First-principles data

According to DFT (PBE), La2Pd3IrSi4 (P4mm) has a theoretical density of 8.129 g/cc, a nearest-neighbor distance averaged over all atoms of 2.617 Å, a unit-cell parameter a of 4.313 Å, a lattice constant c of 9.902 Å and a Si-site bond distance averaged over the first neighbor shell of 2.488 Å.
According to DFT (r2SCAN), orthorhombic CuZnSn4O10 (No. 38) has a theoretical density of 6.046 g/cc, a nearest-neighbor distance averaged over all atoms of 2.000 Å, a unit-cell parameter a of 10.19 Å, a unit-cell parameter b of 3.979 Å, a lattice constant c of 10.34 Å and an average distance from the Cu site to its 6 nearest neighbors of 2.155 Å.
According to DFT (PBE), hexagonal CoAuAl6 (No. 187) has a theoretical density of 5.432 g/cc, a nearest-neighbor distance averaged over all atoms of 2.481 Å, a unit-cell parameter a of 4.328 Å, a lattice constant c of 7.873 Å and an average distance from the Au site to its 11 nearest neighbors of 2.760 Å.
According to DFT (PBEsol), D023 ZrAl3 (I4/mmm) has a theoretical density of 4.199 g/cc, a nearest-neighbor distance averaged over all atoms of 2.817 Å, a unit-cell parameter a of 3.983 Å, a lattice constant c of 17.17 Å and an average distance from the Zr site to its 12 nearest neighbors of 2.892 Å. Experimentally, it has a density of 4.1 g/cm³ (tetragonal) and a = 4.014, c = 17.315 Å (powder X-ray diffraction).
According to DFT (PBEsol), trigonal Cu2InGaO4 (No. 164) has a theoretical density of 6.384 g/cc, a nearest-neighbor distance averaged over all atoms of 1.896 Å, a unit-cell parameter a of 3.129 Å, a lattice constant c of 11.52 Å and an average distance from the Ga site to its 6 nearest neighbors of 2.043 Å.
According to PBE+D3(BJ), rhombohedral AgBiSbI (No. 160) has a theoretical density of 7.774 g/cc, a nearest-neighbor distance averaged over all atoms of 2.974 Å, a unit-cell parameter a of 4.285 Å, a lattice constant c of 22.79 Å and an average distance from the Sb site to its 6 nearest neighbors of 3.013 Å.
At the DFT (LDA) level, tetragonal WO3 (No. 129) shows a theoretical density of 7.034 g/cc, a nearest-neighbor distance averaged over all atoms of 1.834 Å, a unit-cell parameter a of 5.317 Å, a lattice constant c of 3.872 Å and a smallest separation between any tungsten atom and another atom of 1.775 Å. In the lab, it shows a = 5.303, c = 3.935 Å (diffraction). In the lab, WO3 (P21/c) shows a density of 7.16 g/cm³ (specific gravity).
At the DFT (PBEsol) level, monoclinic Nb2TiWO8 (No. 8) shows a theoretical density of 6.065 g/cc, a nearest-neighbor distance averaged over all atoms of 1.918 Å, a unit-cell parameter a of 12.31 Å, a unit-cell parameter b of 4.000 Å, a lattice constant c of 6.375 Å and an interaxial angle β in the conventional cell of 108.0 degrees.
According to DFT (PBE), hcp Ir (P63/mmc) has a theoretical density of 21.92 g/cc, a nearest-neighbor distance averaged over all atoms of 2.732 Å, a unit-cell parameter a of 2.750 Å, a lattice constant c of 4.448 Å and a smallest separation between any iridium atom and another atom of 2.732 Å. As measured, Ir (Fm-3m) has a density of 22.5 g/cm³ (given as specific gravity).
At the DFT (r2SCAN) level, hexagonal YZn2 (No. 194) shows a theoretical density of 6.470 g/cc, a nearest-neighbor distance averaged over all atoms of 2.819 Å, a unit-cell parameter a of 5.497 Å, a lattice constant c of 8.616 Å and an average distance from the Zn site to its 6 nearest neighbors of 2.716 Å.
According to DFT (PBEsol), tetragonal Al2Ru (No. 140) (at 9 GPa) has a theoretical density of 5.501 g/cc, a nearest-neighbor distance averaged over all atoms of 2.478 Å and an average distance from the Ru site to its 10 nearest neighbors of 2.543 Å. Experimentally, Al2Ru (Fddd) at ambient pressure has a density of 6.206 g/cm³ (X-ray).
According to DFT (PBE), BaSrHf2O6 (Imm2) has a theoretical density of 7.851 g/cc.
At the DFT (PBEsol) level, cubic SrSeO4 (No. 216) shows a theoretical density of 3.698 g/cc, a nearest-neighbor distance averaged over all atoms of 1.889 Å, a unit-cell parameter a of 7.454 Å and an average distance from the Sr site to its 12 nearest neighbors of 3.084 Å. When SrSeO4 (orthorhombic) is measured, the density is 4.23 g/cm³.
According to DFT (r2SCAN), MgSnGe2O7 (C2) has a theoretical density of 4.945 g/cc, a nearest-neighbor distance averaged over all atoms of 1.802 Å, a unit-cell parameter a of 6.548 Å, a unit-cell parameter b of 8.587 Å, a lattice constant c of 4.912 Å and an interaxial angle β in the conventional cell of 103.3 degrees.
According to DFT (PBE), Co3NiSi8 (Pm-3m) (-1.5% biaxial strain in the (110) plane) has a theoretical density of 5.026 g/cc, a nearest-neighbor distance averaged over all atoms of 2.297 Å, a minimum first-shell distance around Co of 2.295 Å, a d_max from Co to its first coordination shell of 2.316 Å and an out-of-plane strain normal to (110) of 1.223 %.
At the DFT (PBE) level, Ta3W3Al2C4 (P-3m1) shows a theoretical density of 12.78 g/cc, a nearest-neighbor distance averaged over all atoms of 2.269 Å, a unit-cell parameter a of 3.078 Å, a lattice constant c of 18.95 Å and a Ta-site bond distance averaged over the first neighbor shell of 2.195 Å.
According to DFT (PBEsol), fluorite-type CoSi2 (-1.5% (110) biaxial strain) has a theoretical density of 5.190 g/cc, a nearest-neighbor distance averaged over all atoms of 2.277 Å, a minimum first-shell distance around Co of 2.277 Å, a d_max from Co to its first coordination shell of 2.297 Å and an out-of-plane strain normal to (110) of 1.235 %. As measured, unstrained CoSi2 (fluorite, Fm-3m) has a density of 4.94 g/cm³ (pycnometry).
According to DFT (PBE), monoclinic Mg2TiB6 (No. 12) has a theoretical density of 3.232 g/cc, a nearest-neighbor distance averaged over all atoms of 1.978 Å, a unit-cell parameter a of 8.623 Å, a unit-cell parameter b of 3.062 Å, a lattice constant c of 6.298 Å and an interaxial angle β in the conventional cell of 94.61 degrees.
According to DFT (PBE), CdTe (P63/mmc) has a theoretical density of 6.850 g/cc, a nearest-neighbor distance averaged over all atoms of 3.076 Å, a unit-cell parameter a of 4.335 Å, a lattice constant c of 7.151 Å and a smallest separation between any cadmium atom and another atom of 3.076 Å. As measured, CdTe (F-43m) has a density of 5.86 g/cm³ (300 K).
At the DFT (PBE) level, BaHg2CTe (P3m1) shows a theoretical density of 8.169 g/cc, a nearest-neighbor distance averaged over all atoms of 2.658 Å, a unit-cell parameter a of 4.469 Å, a lattice constant c of 7.971 Å and a Hg-site bond distance averaged over the first neighbor shell of 2.517 Å.
At the rVV10 level, MoWTe4 (P-6m2) shows a theoretical density of 8.222 g/cc, a nearest-neighbor distance averaged over all atoms of 2.767 Å, a unit-cell parameter a of 3.598 Å, a lattice constant c of 14.24 Å and an average distance from the W site to its 6 nearest neighbors of 2.769 Å.
According to DFT (PBEsol), trigonal Sc2AlN3 (No. 164) (ordering with P-3m1 symmetry, 17% of pairs unlike) has a theoretical density of 4.308 g/cc, a nearest-neighbor distance averaged over all atoms of 2.160 Å, a unit-cell parameter a of 3.069 Å and a lattice constant c of 15.01 Å.
At the DFT (PBEsol) level, tetragonal KNa2AgO2 (No. 107) shows a theoretical density of 3.417 g/cc, a nearest-neighbor distance averaged over all atoms of 2.197 Å, a unit-cell parameter a of 4.366 Å, a lattice constant c of 11.47 Å and an average distance from the Ag site to its 2 nearest neighbors of 2.000 Å.
At the DFT (PBEsol) level, monoclinic MgMnGe2N4 (No. 8) shows a theoretical density of 4.458 g/cc, a nearest-neighbor distance averaged over all atoms of 1.879 Å, a unit-cell parameter a of 8.988 Å, a unit-cell parameter b of 5.428 Å, a lattice constant c of 5.182 Å and an interaxial angle β in the conventional cell of 124.2 degrees.
According to DFT (PBEsol), tetragonal Hf2PbSiO8 (No. 119) has a theoretical density of 8.186 g/cc, a nearest-neighbor distance averaged over all atoms of 1.879 Å, a unit-cell parameter a of 6.714 Å, a lattice constant c of 6.483 Å and an average distance from the Pb site to its 4 nearest neighbors of 2.007 Å.
According to DFT (PBE), B1 ScS has a theoretical density of 3.603 g/cc, a nearest-neighbor distance averaged over all atoms of 2.608 Å, a unit-cell parameter a of 5.217 Å and an average distance from the Sc site to its 6 nearest neighbors of 2.608 Å. In the lab, ScS (Fm-3m) shows a density of 3.66 g/cm³ (x-ray) and a = 5.19 Å (NaCl type, 298 K).
According to rev-vdW-DF2, orthorhombic Sr2SbNbO6 (No. 25) has a theoretical density of 5.588 g/cc, a nearest-neighbor distance averaged over all atoms of 2.149 Å, a unit-cell parameter a of 4.165 Å, a unit-cell parameter b of 8.219 Å, a lattice constant c of 4.218 Å and an average distance from the Sr site to its 6 nearest neighbors of 2.808 Å.
According to PBE+D3(BJ), hexagonal CdS (No. 187) has a theoretical density of 5.820 g/cc, a nearest-neighbor distance averaged over all atoms of 2.750 Å, a unit-cell parameter a of 3.729 Å, a lattice constant c of 3.422 Å and a smallest separation between any cadmium atom and another atom of 2.750 Å. Experimentally, CdS (hexagonal, P63mc) has a density of 4.82 g/cm³ (298 K).
At the DFT (PBE) level, cubic ScNi2 (No. 227) shows a theoretical density of 6.519 g/cc, a nearest-neighbor distance averaged over all atoms of 2.586 Å, a unit-cell parameter a of 6.916 Å and an average distance from the Ni site to its 6 nearest neighbors of 2.445 Å. In experiments on it, a = 6.926 Å (C15 Cu2Mg type).
At the DFT (r2SCAN) level, cubic In2AuBi (No. 216) shows a theoretical density of 10.38 g/cc, a nearest-neighbor distance averaged over all atoms of 3.208 Å, a unit-cell parameter a of 7.408 Å and an average distance from the In site to its 8 nearest neighbors of 3.208 Å.
According to DFT (PBEsol), orthorhombic HfSiO4 (No. 31) has a theoretical density of 7.439 g/cc, a nearest-neighbor distance averaged over all atoms of 1.860 Å, a unit-cell parameter a of 2.977 Å, a unit-cell parameter b of 9.116 Å, a lattice constant c of 4.452 Å and an average distance from the Hf site to its 6 nearest neighbors of 2.046 Å. When HfSiO4 (tetragonal, I41/amd) is measured, the density is 7 g/cm³ (298 K).
According to DFT (PBE), trigonal TiC (No. 156) has a theoretical density of 3.626 g/cc, a nearest-neighbor distance averaged over all atoms of 1.831 Å, a unit-cell parameter a of 3.302 Å, a lattice constant c of 8.712 Å and a Ti-site bond distance averaged over the first neighbor shell of 2.044 Å. Experimentally, TiC (face-centred cubic, Fm-3m) has a density of 4.93 g/cm³ (298 K).